Relaxed structures from a DFT study of C on Bi's site in Bi2Te3 (R-3m)

They can include metastable forms and reference structures, such as a clean host or a free molecule. Learned potentials proposed many of the starting structures, and made any amorphous part.

A periodic cell (Bi19CTe30, charge -1), relaxed in r2SCAN+rVV10 with forces of up to 0.13 eV/Å left:
50
Lattice="-10.9873 3.8061 0 -2.1975 6.3435 -10.4599 -2.1975 -8.8809 -10.4599" pbc="T T T"
Bi -8.688 0.036 -18.996
Bi -13.182 0.012 -18.854
Te -6.607 -1.315 -17.18
Te -10.935 -1.221 -17.151
Te -13.184 2.575 -17.186
Te -13.134 -2.497 -14.303
Te -8.768 -2.487 -14.283
Te -4.363 -2.482 -14.328
Te -10.895 1.356 -14.275
Te -13.201 5.146 -14.273
Te -6.599 1.284 -14.24
Bi -13.133 0.027 -12.65
Bi -6.568 -3.787 -12.565
Bi -10.973 -3.787 -12.528
Bi -8.73 -0.029 -12.451
Bi -4.385 0.015 -12.527
Bi -11.045 3.796 -12.453
Bi -6.616 3.825 -12.534
Bi -13.215 7.641 -12.527
Te -8.78 -5.065 -10.478
Te -4.37 -4.984 -10.525
Te -10.986 -1.274 -10.463
Te -6.527 -1.305 -10.51
Te -2.244 -1.262 -10.498
Te -4.422 2.515 -10.48
Te -6.57 6.367 -10.469
Te -2.198 -8.856 -10.445
Te -8.82 2.53 -10.403
Te -10.992 6.339 -10.417
Bi -2.259 -6.293 -8.478
Bi -8.705 -2.492 -8.481
Bi -2.244 1.14 -8.486
Bi -6.592 1.131 -8.433
Bi -11.126 1.285 -8.45
Bi -4.386 5.012 -8.394
Bi -8.784 5.083 -8.386
C -4.427 -2.584 -7.137
Te -6.22 -3.641 -6.768
Te -2.653 -3.641 -6.688
Te -4.427 -0.542 -6.653
Te -8.88 -0.033 -6.707
Te -6.591 3.691 -6.681
Te -2.219 3.705 -6.685
Te -11.028 3.765 -6.692
Te -6.602 -1.204 -3.786
Te -2.199 -1.213 -3.761
Te -4.364 2.543 -3.839
Te -8.78 2.581 -3.809
Bi -6.589 1.282 -2.06
Bi -2.189 1.403 -1.975
